Calculated properties

Task: estimate the r²SCAN result for YAu4Si2 (space group Cmmm).
Answer: net magnetic moment μ 0.00 Bohr magnetons per atom

Q: What does r2SCAN, with a core hole give for LaNiP (space group P63/mmc) (element: Ni)?
A: The mean Ni 2p3/2 BE (with core hole) is 852.46 eV and the largest Ni 2p3/2 core-level shift between any two sites is 0.00 eV.

Task: estimate the r²SCAN result for Ni5SiB2 (space group I4/mcm).
Answer: formation energy -0.36 eV/atom

Q: What does r2SCAN+rVV10 give for Li2VO2N (space group Imm2)?
A: The formation energy is -2.03 eV/atom.

Task: estimate the DD-r2SCANH with spin-orbit coupling result for K2Zn(N3)4 (space group I-42m).
Answer: difference between the lowest direct and fundamental band gaps (E_dir − E_g) in DD-r2SCANH 0.00 eV

Q: What does r²SCAN give for PbF2 (space group Pmn21)?
A: The calculated E_g^dir is 4.68 eV.
When PbF2 (CaF2 type, Fm-3m) is measured, the band gap is 5.0 eV (approximate).

Task: estimate the vdW-DF-cx result for La2O2Se (space group P-3m1).
Answer: density 6.37 g/cm3

Task: estimate the r2SCAN+rVV10 result for Ba4Ag3 (space group I-43d).
Answer: calculated band gap 0.00 eV

Task: estimate the r2SCAN+rVV10 result for Na3SbBr6 (space group R-3).
Answer: cell volume per atom 30.5 A^3/atom

Q: What does r2SCAN+rVV10 give for Li3Ba2BiTe3 (space group Pmm2)?
A: The formation energy is -1.28 eV/atom.

Q: What does r2SCAN, from the optical spectrum give for LuNiSn4 (space group Cmmm)?
A: The plasma frequency ω_p of the free electrons is 4.36 eV.

Task: estimate the GGA-PBEsol result for Th2Mo2C3 (space group C2/m).
Answer: bulk modulus B 174 GPa, shear modulus μ 84 GPa and Young's modulus E 218 GPa

Task: estimate the r²SCAN result for Pb2TeO5 (space group C2/c).
Answer: highest hole effective mass in any crystal direction 3.08 mₑ, energy separation between the highest and second-highest valence bands at the VBM k-point 0.05 eV, closest approach in energy of the next band to the lowest conduction band in the vicinity of the CBM 0.43 eV and minimum splitting between the top two valence bands near the VBM 0.00 eV

Q: What does r2SCAN+rVV10 with independent particles and HSE06's gap give for Na3Cu3As2 (space group R-3m)?
A: The IPA optical dielectric constant is 11.84, the polarization anisotropy of the absorption onset is 0.50 eV, the photovoltaic efficiency limit for an absorber thickness of 500 nm is 22.4 % and the optical absorption coefficient α at 589 nm is 48.73 per μm.

Task: estimate the HSE result for vacancy-ordered double perovskite Cs2SnBr6 (space group Fm-3m).
Answer: calculated E_g^dir 2.36 eV

Task: estimate the r2SCAN+rVV10 result for wurtzite-stannite Cu2CdGeS4 (space group Pmn21).
Answer: density 4.68 g/cm3, decomposition energy ΔE_d (compound minus competing phases) -4 meV per atom and cohesive energy of the solid 3.76 eV/atom
In experiments on it, the density is 4.6067 g/cm³ (orthorhombic, X-ray density).

Q: What does a relaxation time of 10 fs in r2SCAN with spin-orbit coupling give for Cu2ZnSnSe4 (space group Pmm2) (temperature: 600, doping: 20)?
A: The peak thermoelectric power factor (PF) for electrons at 600 K with a constant relaxation time of 10 fs is 16.6 μW/(cm K²) and the maximum p-type power factor at 600 K (τ = 10 fs) is 32.9 μW/(cm K²).

Q: What does GW (G0W0 from r2SCAN) give for chalcopyrite AgAlS2?
A: The calculated band gap is 3.44 eV.
As measured, AgAlS2 (I-42d) has a band gap of 3.13 eV (chalcopyrite).

Task: estimate the an independent-particle absorption spectrum (r2SCAN+rVV10, shifted to HSE06's gap) result for ZnSiAsP (space group I212121).
Answer: birefringence value (Δn) at λ = 589 nm 0.052, RI at 589 nm 3.46 and calculated absorption onset relative to the band gap 0.96 eV

Task: estimate the r2SCAN+rVV10 result for LiBiSe2 (space group Fd-3m).
Answer: formation energy -0.83 eV/atom

Task: estimate the r²SCAN result for Th2O2NF (space group Pmmn).
Answer: density 9.53 g/cm3, decomposition energy ΔE_d (compound minus competing phases) 34 meV per atom and cohesive energy of the solid 7.50 eV/atom

Q: What does r2SCAN, for the best-conducting or the mean polarisation give for Mg3NiPt2Sn3 (space group P-62m)?
A: The ħω_p of the lowest plasmon (most conductive polarisation or polarisation average) is 14.75 eV.

Task: estimate the r2SCAN+rVV10 result for BaIn2Te4 (space group I-4).
Answer: Fröhlich coupling constant for electrons 0.76, large electron polaron binding energy 13.2 meV, dimensionless Fröhlich parameter α (holes) 1.36, large hole polaron binding energy 24.0 meV, static relative permittivity ε_s entering the polaron model 11.2 and mean longitudinal optical phonon energy ħω_LO 17 meV

Q: What does PBEsol, quasi-harmonic to first order give for Zn2Al (space group Cmmm)?
A: The α_L (directional mean, 300 K, PBEsol) is 24.0 10⁻⁶/K and the mode-averaged Grüneisen parameter at 300 K calculated with the PBEsol functional is 2.27.

Q: What does r2SCAN+rVV10 give for NiSnS2Br2 (space group R-3m)?
A: The density is 4.77 g/cm3, the decomposition energy ΔE_d (compound minus competing phases) is 39 meV per atom and the cohesive energy of the solid is 3.52 eV/atom.

Task: estimate the r2SCAN, of the electrons alone result for K2NaZn3P3 (space group P-62m).
Answer: n 2.665 and optical anisotropy Δn 0.893

Q: What does r2SCAN, of the electrons alone, at long wavelengths give for sulvanite-type Cu3TaS4 (space group P-43m)?
A: The optical anisotropy Δn is 0.000 and the n is 2.443.
Measurements on Cu3TaS4 (P-43m) find a refractive index of 2.45 (film, at 477 nm, optical interference fringes).

Q: What does r2SCAN+D3 give for BiIBrCl (space group Pnma)?
A: The net magnetic moment μ is 0.00 Bohr magnetons per atom.

Task: estimate the r²SCAN result for Sr4Ga3Al3O13 (space group P-43n).
Answer: formation energy -2.85 eV/atom

Q: What does r²SCAN give for BaLaCuS3 (space group P21/m)?
A: The high-frequency dielectric constant is 5.62, the lowest optical phonon frequency is 49 1/cm, the highest zone-centre phonon wavenumber with the longitudinal-optical (LO) correction is 306 1/cm and the partial-Hessian vibrational wavenumber of Cu (other atoms frozen) is 112 1/cm.

Task: estimate the r2SCAN+rVV10 result for BaPdO2 (space group Cmcm).
Answer: net magnetic moment μ 0.00 Bohr magnetons per atom

Q: What does rev-vdW-DF2 give for ordered Sn0.5Ge0.5I2 (space group Pmm2)?
A: The calculated band gap is 0.62 eV.